C2H8Mn2N2Se2 (Pbca): theory against experiment

Volume: calculated: r2SCAN+rVV10 11.9 Å³/atom | experiment: 12.29 Å³/atom (293 K, diffraction)